rhombohedral magnesium zinc oxide (Mg2Zn5O7) (R3m), -0.5% equibiaxial strain in (10-10)
functional: DFT (PBEsol)
theoretical smallest direct gap: 0.928 eV

monoclinic copper indium tungsten oxide (CuInW2O8) (P2)
functional: DFT (PBEsol)
theoretical smallest direct gap: 0.682 eV

Ca2BrI3 (P3m1)
functional: BLYP+D3
theoretical smallest direct gap: 4.312 eV

monoclinic gallium aluminum nitride (Ga5AlN6) (Cm)
functional: DFT (PBE)
theoretical smallest direct gap: 2.365 eV

trigonal TiGe3C4 (P3m1), at the lattice parameters of TiSi3C4
functional: DFT-LDA
theoretical smallest direct gap: 1.383 eV

rocksalt ZnO (Fm-3m), uniaxially strained by +1% along [110]
functional: GW (G0W0@PBE)
theoretical smallest direct gap: 3.333 eV
experiment: unstrained ZnO (wurtzite, P63mc): band gap = 3.4 eV (300 K)

berlinite (AlPO4) (P3121), on the lattice of GaPO4
functional: HSE06@PBE
theoretical smallest direct gap: 7.752 eV

monoclinic vanadium oxide (V2O5) (C2/m), at the lattice parameters of Ta2O5
functional: r2SCAN+SOC
theoretical smallest direct gap: 1.189 eV
experiment: unstrained V2O5 (Pmmn): smallest direct gap = 2.3 eV (powder, diffuse reflectance)

rhombohedral Na2Sr6BiSbO12 (R-3)
functional: PBE+D3
theoretical smallest direct gap: 2.115 eV

1T-HfS2 (P-3m1), +0.8% biaxial strain in the (0001) plane
functional: GW (G0W0@LDA)
theoretical smallest direct gap: 2.872 eV

SnGeSi2O8 (Cmm2), -3% uniaxial strain along [100]
functional: HSE06@PBE
theoretical smallest direct gap: 4.183 eV

trigonal aluminum yttrium oxide (AlYO3) (P3m1), +2% equibiaxial strain in (0001)
functional: HSE06@PBE
theoretical smallest direct gap: 4.593 eV

B1 LiCl, at p = 6 GPa
functional: HSE06 hybrid DFT
theoretical smallest direct gap: 8.634 eV
experiment: LiCl (rock-salt, Fm-3m) at ambient pressure: band gap = 9.5 eV (approximate)

Cu2InAlO4 (P-3m1)
functional: GW (G0W0@PBE)
theoretical smallest direct gap: 2.629 eV

rhombohedral aluminum cadmium indium oxide (AlCdInO4) (R3m), at p = 7.5 GPa
functional: DFT (PBE)
theoretical smallest direct gap: 1.309 eV

tetragonal LiBPbO4 (I-4)
functional: HSE06@PBE
theoretical smallest direct gap: 2.983 eV

rhombohedral yttrium scandium gallium nitride (YScGa2N4) (R-3m), at the lattice parameters of YScIn2N4
functional: WC
theoretical smallest direct gap: 1.345 eV

orthorhombic barium titanium oxide (BaTiO3) (Amm2), -3% biaxial (001) strain at constant perpendicular cell length
functional: DFT (PBE)
theoretical smallest direct gap: 2.587 eV
experiment: unstrained BaTiO3 (P4mm): smallest direct gap = 3.05 eV (298 K, optical absorption)

rhombohedral LiSbOS (R3m)
functional: HSE06@PBE
theoretical smallest direct gap: 2.759 eV

monoclinic SiGe (C2/m)
functional: DFT (PBEsol)
theoretical smallest direct gap: 0.669 eV

orthorhombic barium oxide (BaO2) (Pnma)
functional: LAK
theoretical smallest direct gap: 4.153 eV

cubic PbSiO3 (Pm-3m), at the lattice parameters of PbGeO3
functional: RPBE
theoretical smallest direct gap: 2.204 eV

orthorhombic InAlPAs (Pmm2), [100]–[010] shear strain: +5.4%
functional: r2SCAN0
theoretical smallest direct gap: 2.441 eV

monoclinic SnCSi2O8 (C2), at p = 2 GPa
functional: PBE0@PBE
theoretical smallest direct gap: 5.542 eV